Computed values

With PBE+D3(BJ), we obtain for GaBP2 (P3m1) a calculated band gap of 0.23 eV.

Calculations on Ni2OTe (P3m1) (on the lattice of Mn2OTe) with RPBE yield a calculated band gap of 0.00 eV.

With GGA-PBE, we obtain for GaAl5P5N (No. 8) a calculated band gap of 0.84 eV.

Calculations on GaAl2P3 (No. 119) with WC yield a calculated band gap of 1.46 eV.

With optB86b-vdW, we obtain for Ta2Nb2AsP3 (C2) (remark: doubtful: so small a gap may close between the k-points) a calculated band gap of 0.02 eV.

Calculations on Ba2InSbSe5 (No. 36) (+2.25% [001] uniaxial strain, lateral dimensions fixed) with PBE0@PBE yield a calculated band gap of 2.07 eV. In the lab, unstrained Ba2InSbSe5 (Cmc21) shows an optical gap of 1.92 eV (at an unstated temperature).

Calculations on Ga2AlN2As (No. 156) with revTPSS yield a calculated band gap of 0.00 eV.

Calculations on LiGdO2 (No. 141) with GGA-PBE yield a calculated band gap of 3.07 eV.

With revTPSS, we obtain for Cu4In3AlO8 (No. 10) a calculated band gap of 0.56 eV.

With rev-vdW-DF2, we obtain for Mg3H4O5 (No. 164) (uniaxial strain ε = +2% along [1-100]) a calculated band gap of 3.81 eV.

With LDA, we obtain for Li2Ca4ZnCd (No. 166) (under biaxial strain of +3% in the (0001) plane) a calculated band gap of 0.00 eV.

Calculations on HfZr2TaS8 (P2/m) (on the lattice of HfZr2TaSe8) with optB88-vdW yield a calculated band gap of 0.00 eV.

With PBE0@PBE, we obtain for villiaumite (NaF) (under +1.5% shear between [001] and [110]) a calculated band gap of 8.93 eV. Measurements on unstrained NaF (NaCl structure, Fm-3m) find a band gap of 11.6 eV.

With PBEsol0, we obtain for AuCuBr2 (No. 156) a calculated band gap of 1.38 eV.

Calculations on Fe3Co (No. 65) (uniaxial strain ε = -1.5% along [010]) with LDA yield a calculated band gap of 0.00 eV.

With GGA-PBEsol, we obtain for Au2O3 (No. 43) (uniaxial strain ε = +0.8% along [001]) a calculated band gap of 0.90 eV.

Calculations on PtCu (No. 65) with rev-vdW-DF2 yield a calculated band gap of 0.00 eV.

Calculations on Nb2O5 (No. 25) (+4.5% equibiaxial strain in (001), other strain components zero) with HSE06@PBE yield a calculated band gap of 2.99 eV. Measurements on unstrained Nb2O5 (phase not stated) find a band gap of 3.49 eV.

Calculations on YMg2 (No. 194) with r2SCAN+SOC yield a calculated band gap of 0.00 eV.

Calculations on PbCdSe2 (No. 166) with GGA-PBEsol yield a calculated band gap of 0.18 eV.

With GGA-PBE, we obtain for GeSi3 (No. 160) (uniaxial strain ε = -1.2% along [0001]) a calculated band gap of 0.45 eV.

With PBE+D3, we obtain for cubic antiperovskite Li3OBr a calculated band gap of 4.64 eV.

Calculations on hcp Sc (P63/mmc) (at 1.5 GPa) with revPBE yield a calculated band gap of 0.00 eV. When Sc (P63/mmc) at ambient pressure is measured, the band gap is 0 eV (a metal, no gap).

Calculations on vacancy-ordered double perovskite Rb2SnCl6 with GGA-PBEsol yield a calculated band gap of 2.44 eV. As measured, it has an optical gap of 4.42 eV (powder, diffuse reflectance).

With HSE06, we obtain for scheelite-type AgTcO4 (I41/a) (+1% uniaxial strain along [001]) a calculated band gap of 2.73 eV.

Calculations on rutile GeO2 (at p = 2.5 GPa) with GGA-PBE yield a calculated band gap of 1.21 eV. When GeO2 (rutile, P42/mnm) at ambient pressure is measured, the band gap is 4.68 eV.

Calculations on a freestanding sheet of Bi with HSEsol (remark: doubtful: the k-points may have missed a band edge, or a crossing of bands) yield a calculated band gap of 0.79 eV.

With HSE06, we obtain for Pb2HfZrO6 (No. 25) (at the lattice parameters of Pb2HfTiO6) a calculated band gap of 3.20 eV.

Calculations on Cs3RbLi2In2Cl12 (No. 160) with rev-vdW-DF2 yield a calculated band gap of 3.27 eV.

Calculations on Cs2Sn2Cl3I3 (No. 115) with r²SCAN yield a calculated band gap of 0.43 eV.

With HSE06@PBE, we obtain for ZnPbO2 (No. 99) a calculated band gap of 2.85 eV.

With PBE+D3(BJ), we obtain for InTaCl8 (No. 3) (under biaxial strain of -0.75% in the (010) plane) a calculated band gap of 2.62 eV.